compound & symmetry & system & theory & ionization potential [eV] & measured \\
\hline
zinc-blende CdTe & F-43m & (110) surface, 9.2 Å film & HSE06@PBE & 5.68 & ionisation energy = 5.78 eV ((110) face) \\
(100)-oriented beta-Ga2O3 surface & C2/m, no. 12 & 6.0 Å film & HSE06@PBE & 8.34 & - \\